At the phonons alone in r²SCAN, at 300 K level, Ag4 Pd3 in Immm shows an electron λ_mfp (300 K, r2SCAN, any SOC correction applied) of 57.2 nm and a resistivity due to electron-phonon scattering at 300 K of 2.43 μΩ·cm.
According to r²SCAN+rVV10, Na3Cd11 in Immm has an intermediate principal plasma energy normalized to the largest of 0.86, a flat-surface absorptance averaged over the solar spectrum of 22 %, a visible light transmittance of a film 10 nm thick of 25 %, a plasmonic figure of merit −ε′/ε″ at 633 nm of 1.15, a reflectivity at 633 nm of 77 % and a polarised reflectance contrast ΔR at 633 nm of 3 points.
At the r²SCAN+rVV10 level, Hf3 Na1 S6 in P-3m1 shows a bulk modulus B0 of 46 GPa.
According to DFT (PBEsol), zinc gallate spinel has a net magnetization of 0.0 μ_B/atom.
At the r²SCAN, with independent particles level, Hf5 N8 Sc3 in R-3m shows an Im(ñ) of the film at 248 nm of 0.82 and a refractive index n of the film at 248 nm of 2.58.
At the DFT (PBEsol) level, Ag2 As2 Ba1 in I4/mmm shows a volume of 23 Å³ per atom. In the lab, Ag2 As2 Ba1 (I4/mmm) shows a volume of 23.02 Å³/atom (295 K, diffraction).
At the r2SCAN meta-GGA level, Co3 Sn2 Ti2 in P-4m2 shows a modulus of elasticity in shear of 74 GPa and a tensile modulus of 191 GPa.
According to r²SCAN+U, O7 Tb2 V2 in Fd-3m (remark: 4f levels left out) has a theoretical minimum direct band gap of 0.64 eV and a bandgap calculated with spin–orbit coupling (SOC) of 0.43 eV.
At the Boltzmann equation in r²SCAN, with Sc's mass set to 300 level, Cl4 Na1 Sc1 in Pbcn (temperature: 300, grain: 20, mass of: Sc, mass: 300.0) shows a mean phonon thermal conductivity κph for 20 nm grains at 300 K from the Boltzmann transport equation with r2SCAN force constants and an altered mass for one atomic species of 0.43 W/m-K.
According to a learned potential, harmonic, on a structure that the potential relaxed and DFT didn't, Sc5 Sn3 in P6₃/mcm (element: Sc) has a frequency of the softest zone-centre optic mode with a machine-learning interatomic potential (negative when imaginary) of 58 cm^-1, a maximum phonon frequency at Γ from a machine-learned interatomic potential (no NAC) of 300 cm^-1, a lowest cell-doubling zone-boundary phonon frequency (MLIP, imaginary modes shown as negative) of 57 cm^-1, a largest imaginary phonon frequency from a machine-learning potential (given as negative, 0 if none) of 0 cm^-1, a highest phonon wavenumber calculated with a machine-learning force field of 300 cm^-1 and an average phonon frequency from a machine-learning interatomic potential of 163 cm^-1.
According to r2SCAN meta-GGA, ordered Mg₀.₂₅Zn₀.₇₅Te in I-42m has an electron-phonon coupling strength calculated with r2SCAN at a hole concentration of 0.1 per atom of 0.32, a logarithmic average phonon frequency ω_log at 0.1 holes per atom in r2SCAN of 8.9 meV, a r2SCAN-based critical temperature for superconductivity in anisotropic theory under p-type doping of 0.1 holes per atom of 0.0 K and a SC transition temperature (r2SCAN, hole-doped, 0.1 h⁺/atom) of 0.0 K.
At the r²SCAN+rVV10 level, Co1 Hf2 V3 in R-3m shows a bulk modulus B0 of 178 GPa.
According to r2SCAN meta-GGA, As1 Se2 Y3 in C2/m (spin-orbit: if heavy) has an electrical resistivity due to phonon scattering at 300 K in the direction of highest conductivity (r²SCAN plus any spin-orbit coupling correction) of 21.95 μΩ·cm, a ratio of worst-direction to best-direction resistivity in r2SCAN, after any SOC correction of 1.20, a ρph(77 K) from Ziman's formula (r2SCAN, with any SOC correction) of 3.98 μΩ·cm, a temperature coefficient of the phonon-limited resistivity at 300 K (r2SCAN, with any spin-orbit correction) of 0.356 % per K, a r2SCAN Drude scattering time τ of electrons at 300 K, including any SOC correction of 9.5 fs and a plasma frequency ωp (r²SCAN, with any spin-orbit correction) of 4.66 eV.
According to a device simulation on DFT inputs, hexagonal YGaO₃ in P6₃cm (wavelength: 213, thickness: 1000, diameter: 30, bias: 2, gap: HSE06, bands: semilocal, electron mobility: 100, hole mobility: 10, permittivity: 13.8) (remark: with an input set by hand) has an electron mobility (μe) in the PD of 100.0 cm²/Vs and a hole drift mobility in the photodiode of 10.0 cm²/Vs.
At the Boltzmann equation in r²SCAN, with Si's mass set to 73 level, Si1 Te1 Y2 in R-3m (temperature: 300, mass of: Si, mass: 73.0) shows a mean relative phonon linewidth at 300 K (BTE, r2SCAN, one element's mass changed) of 0.47 %, a relative coherence contribution to the lattice thermal conductivity at 300 K (BTE, r2SCAN, one element's mass changed) of 0.60 %, a four-phonon contribution to the total scattering rate of heat-carrying phonons at 300 K with one element's mass modified (BTE, r2SCAN) of 12.2 % and a phonon MFP at 50% κL accumulation at 300 K from the r2SCAN BTE with the atomic mass of one element modified of 34.0 nm.
At the HSE06 hybrid DFT level, BiTaO4 in P-1 (temperature: 300) shows a lattice thermal conductivity (LTC) along the highest-LTC direction, HSE06-BTE, 300 K of 2.21 W/m-K, an isotropic average of κl at 300 K in the absence of isotopic disorder (HSE06 Boltzmann transport calculation) of 1.94 W/m-K, a HSE06-BTE ratio of four-phonon to total scattering for heat-conducting modes at T = 300 K of 12.5 %, a κ-weighted median phonon MFP (HSE06, BTE, 300 K) of 5.9 nm, an a-axis lattice thermal conductivity at 300 K (BTE, HSE06) of 1.88 W/m-K and a BTE-calculated LTC along the b axis at 300 K using HSE06 of 1.76 W/m-K.
At the r2SCAN meta-GGA level, matlockite-type BaBrF in P4/nmm shows a volume of 26 Å³ per atom. Measurements on it find a volume of 25.20 Å³/atom (diffraction).
At the r2SCAN meta-GGA level, Ga3 In2 La3 O12 in Ia-3d shows a theoretical Kane energy EP of the lowest direct interband transition of 0.00 eV.
At the r²SCAN+rVV10 level, Bi2 Sc3 Te1 in C2/m shows a volume of 26 Å³ per atom.
According to r2SCAN meta-GGA, Pd5 Sb3 Sr2 in Ibam has a volume of 22 Å³ per atom.
At the r²SCAN+DMFT at 600 K with a fixed double counting, paramagnetic, with an assumed rate for phonons level, Fe1 Zn1 in P4/mmm shows a DMFT resistivity at 600 K of 111 μΩ·cm and a Seebeck coefficient S at T = 600 K from dynamical mean-field theory of -4.1 μV K⁻¹.
At the r²SCAN with the coupling to phonons level, Y3NiZn3Ge2 in P-62m shows a Sommerfeld coefficient γ (r2SCAN, SOC-corrected where applicable) of 10.38 mJ/(mol K²).
At the r2SCAN meta-GGA level, Fe2 Lu1 in P6₃/mmc shows a modulus of elasticity in shear of 32 GPa and a tensile modulus of 87 GPa.
According to r2SCAN meta-GGA, Ba1 Bi2 Pb2 in R-3m has a net magnetization of 0.0 μ_B/atom.